First-principles data

Calculations on cubic calcium zirconate with HSE06+D3 yield a cell length a of 4.073 Å. In experiments on it, a = 4.02 Å (diffraction).
With revTPSS, we obtain for K4Si23 (Pm-3n) a cell length a of 10.261 Å. Measurements on it find a = 10.3 Å (single crystal).
With vdW-DF-cx, we obtain for tetragonal WNa₃O₄Cl (P4/nmm, no. 129) a volume of 17.0 Å3/atom. In experiments on WNa3O4Cl (P4/nmm), the volume is 16.83 Å³/atom (293 K, diffraction).
With HSE, we obtain for monoclinic CuBaB₂O₅ (C2, no. 5) (on the r2SCAN+D4 structure) (remark: on the structure from r²SCAN+D4, of the electrons alone, at long wavelengths) a refr. index of 1.72 and a birefringence magnitude of 0.179.
Calculations on spinel-type potassium tetracyanocadmate with MS2 yield a volume of 24.4 Å3/atom. In the lab, it shows a volume of 24.06 Å³/atom (diffraction).
Calculations on orthorhombic FeOCl (iron oxychloride) (Pmmn, no. 59) (on the r2SCAN+U+rVV10 structure) with RPA (remark: from ferromagnetic bcc Fe, O₂ molecules and Cl₂ molecules) yield a heat of formation of -1.42 eV atom⁻¹. When it is measured, the formation enthalpy is -407.1 kJ/mol (298 K).
Calculations on orthorhombic platinum monogermanide with GGA-PBE yield a cell length a of 5.820 Å, a b-axis lattice constant of 3.758 Å and a c-axis lattice parameter of 6.182 Å. Experiment gives it a = 5.75, b = 3.72, c = 6.11 Å (powder, X-ray diffraction, on the paper's own axes).
With revPBE, we obtain for hexagonal intermetallic Hf₅Sn₃ (P6₃/mcm, no. 193) a volume of 22.5 Å3/atom. As measured, it has a volume of 22.19 Å³/atom (diffraction).